Simulation summary

| Crystal | Space group | System | expt. | Functional | Computed band gap [eV] |
|---|---|---|---|---|---|
| monoclinic GaAl2N3 | Cm | ordering with Cm symmetry, 39% of pairs unlike | GaAl2N3 (alloy, P63mc): band gap = 4.87 eV (film, optical transmittance and reflectance) | HSE06@PBE | 4.4 |
| orthorhombic ZrTaNbN3 | Imm2 | +2.4% isotropic strain within the (001) plane | - | LDA | 0.0 |
| Bi2Sb4Se3Te6 | - | 2D sheet, under an in-plane biaxial strain of +2% | - | r2SCAN | 0.7 |
| PdNi6Cu2Sn3 | P-3m1 | at 4.5 GPa | - | PBEsol | 0.0 |
| orthorhombic NaBF4 | - | +1% isotropic strain within the (100) plane | - | HSE06@PBE | 10.2 |
| monoclinic In2AlAs3 | Cc | - | - | PBE | 0.2 |
| rock-salt AgBr | - | - | band gap = 2.5 eV (powder, UV-vis diffuse reflectance) | WC | 0.8 |
| cubic Cu4NBr | P-43m | - | - | r2SCAN | 1.0 |
| cubic MnSe | F-43m | ferromagnetic (111) planes stacked antiferromagnetically | MnSe (F-43m): band gap = 3.4 eV (film) | LDA | 0.2 |
| triclinic CdSnSiGeO7 | P1 | uniaxial strain ∥ [010]: +2.4%, transverse dimensions constant | - | mBJ | 4.1 |
| 1T-SnSe2 | - | +4.5% shear deformation between [1-100] and [11-20] | unstrained SnSe2 (P-3m1): band gap = 1.03 eV | PBE+D3 | 0.2 |
| monoclinic KY2AgO4 | C2/m | - | - | PBE | 2.1 |
| tetragonal ordered Sn0.25Si0.25Ge0.5 | P-4m2 | uniaxial [001] strain of +1.2% | - | PBEsol | 0.0 |
| Ga2In3BN6 | Amm2 | - | - | WC | 0.0 |
| Cs2O6IBr | Cm | - | - | GW (G₀W₀@PBE) | 5.2 |
| monoclinic TaMoC2 | C2/m | - | - | LDA | 0.0 |